DFT results

rhombohedral SrCa3N2F2 [R-3m, rhombohedral] | DD-r2SCANH | theoretical band gap 3.56 eV
trigonal Pb4S3Se3Te2 [P3m1, trigonal] | WC | density of electronic states g(E) within roughly 0.4 eV on either side of the Fermi level 0.531 states/eV per atom
rhombohedral HgInPTe [R3m, rhombohedral], on the lattice of HgInPSe | r²SCAN | mean NN distance 2.527 Å | average distance from the Te site to its 4 nearest neighbors 2.748 Å
rhombohedral CaHgCl2 [R-3m, rhombohedral] | GGA-PBEsol | lowest zone-center optical phonon frequency (negative if imaginary) 13.75 cm-1 | mean high-frequency relative permittivity 3.322 | polarization-averaged long-wavelength refractive index 1.823 | double refraction (ne − no) -0.150
hexagonal ZrN [P-62m, hexagonal] | LDA | mean atomic volume 12.6 Å^3/atom; vs measured: ZrN (Fm-3m): volume 11.99 Å³/atom (diffraction)
hexagonal LaLuO3 [P-6m2, hexagonal] | SevenNet-l3i5 (machine-learned potential) | polycrystalline shear modulus in the Voigt-Reuss-Hill approximation 35.85 GPa | VRH-averaged elastic modulus E 96.22 GPa | second-order elastic constant C11 139.4 GPa | second-order elastic constant C12 92.40 GPa | second-order elastic constant C13 39.27 GPa | second-order elastic constant C33 314.8 GPa
rhombohedral Ni5Pd [R32, rhombohedral] | SevenNet-l3i5 (machine-learned potential) | polycrystalline shear modulus in the Voigt-Reuss-Hill approximation 62.80 GPa | VRH-averaged elastic modulus E 170.4 GPa | second-order elastic constant C11 280.0 GPa | second-order elastic constant C12 164.7 GPa | second-order elastic constant C13 140.2 GPa | second-order elastic constant C33 339.8 GPa
tetragonal TaNi2Ag [P4/mmm, tetragonal] | LDA | density of electronic states g(E) within roughly 0.2 eV on either side of the Fermi level 1.068 states/eV per atom | average band velocity magnitude at EF 2.391 10⁵ m/s
trigonal In2GaN3 [P3m1, trigonal] | r²SCAN (remark: without LO-TO splitting) | highest optical phonon frequency at Γ 673 cm-1
cubic Na [Im-3m, cubic], -2.25% biaxial strain in the (111) plane | EAM (force field) | E(ε) − E(0) 2.073 meV atom⁻¹ | average in-plane normal stress (+ tensile, − compressive) -0.381 GPa
KBa2BiO [P4/mmm] | GGA-PBEsol (remark: without LO-TO splitting) | highest optical phonon frequency at Γ 270 cm-1
rhombohedral Zr2ZnAl3 [R-3m, rhombohedral] | HSE | density of electronic states g(E) within roughly 0.2 eV on either side of the Fermi level 0.364 states/eV per atom
rhombohedral Ti2Pt2GeSi [R3m, rhombohedral], -1% biaxial strain in the (0001) plane | HSE | theoretical smallest direct gap 2.063 eV
hexagonal La2PtPdP2 [P-6m2, hexagonal] | GGA-PBEsol | second-order elastic constant C33 145.1 GPa | second-order elastic constant C44 45.10 GPa | Poisson's ratio (Voigt–Reuss–Hill average) 0.320 | longitudinal wave speed cL in a polycrystal 4.630 km s⁻¹ | transverse acoustic velocity vT in polycrystalline form 2.382 km s⁻¹ | Debye temperature (elastic) 290.3 K
HfTiMoPt [I4/mmm] | MACE-MPA-0 (machine-learned potential) | polycrystalline shear modulus in the Voigt-Reuss-Hill approximation 66.22 GPa | VRH-averaged elastic modulus E 175.5 GPa | maximum zone-centre phonon frequency ω_max of the modelled cell 217.7 cm-1 | Hf2MoPt–Ti2MoPt mixing energy (P4/mmm endmembers as reference) 28.85 meV atom⁻¹ | Poisson's ratio (Voigt–Reuss–Hill average) 0.325 | longitudinal wave speed cL in a polycrystal 4.495 km s⁻¹
rhombohedral Zn2TiPbO6 [R3, rhombohedral] | HSE | lowest zone-center optical phonon frequency (negative if imaginary) 101.7 cm-1
trigonal LiSrCuF6 [P312, trigonal] | WC | highest spin moment of any atom 1.114 μB
trigonal RbK5P2 [P3m1, trigonal], +1.5% biaxial strain in the (0001) plane | AK13 | theoretical band gap 3.64 eV
Nb2PdSi2 [Immm] | r2SCAN+rVV10 | density of electronic states g(E) within roughly 0.2 eV on either side of the Fermi level 0.304 states/eV per atom
cubic TiNbMoCu [F-43m, cubic], +0.5% biaxial strain in the (001) plane | r2SCAN+SOC | density of electronic states g(E) within roughly 0.2 eV on either side of the Fermi level 0.947 states/eV per atom | average band velocity magnitude at EF 3.448 10⁵ m/s | E(ε) − E(0) 0.416 meV atom⁻¹ | average in-plane normal stress (+ tensile, − compressive) 0.900 GPa
trigonal Cu3In3SeS5 [P31m, trigonal] | rev-vdW-DF2 (remark: doubtful: it includes the strain energy of another functional's geometry) | E_f -0.47 eV/atom
orthorhombic VAl [Cmcm, orthorhombic] | r2SCAN-L | E_f -0.18 eV/atom
trigonal SnSi3CGe3 [P3m1, trigonal] | GGA-PBEsol (remark: without LO-TO splitting) | highest optical phonon frequency at Γ 698 cm-1
tetragonal Cs2SrCaI2Br4 [I4/mmm, tetragonal] | vdW-DF-cx | theoretical smallest direct gap 4.323 eV
monoclinic CsSnFBr2 [P21/m, monoclinic] | HSE03+SOC | lowest zone-center optical phonon frequency (negative if imaginary) -34.33 cm-1
orthorhombic HgSe [Pnma, orthorhombic], -1.5% biaxial strain in the (100) plane | LDA | E(ε) − E(0) 2.926 meV atom⁻¹ | average in-plane normal stress (+ tensile, − compressive) -1.258 GPa
rhombohedral AlSiP [R3m, rhombohedral] | PBEsol0 | theoretical smallest direct gap 3.320 eV
orthorhombic KYLuF7 [Amm2, orthorhombic] | r²SCAN | theoretical band gap 6.71 eV
orthorhombic CdTa2O6 [Imm2, orthorhombic] | r²SCAN | E_f -2.70 eV/atom
TaW4N5 [Amm2] | HSE | mean atomic volume 10.2 Å^3/atom
tetragonal Co4Ni4As3P [I4mm, tetragonal] | vdW-DF2 | CoNiP–CoNiAs mixing energy (P4/nmm endmembers as reference) 6.085 meV atom⁻¹
orthorhombic LaSO [Cmce, orthorhombic] | GGA-PBEsol | lowest zone-center optical phonon frequency (negative if imaginary) 59.47 cm-1 | average lattice thermal conductivity at room temperature 5.281 W m-1 K-1 | directionally averaged lattice thermal conductivity at room temperature without isotope scattering 5.291 W m-1 K-1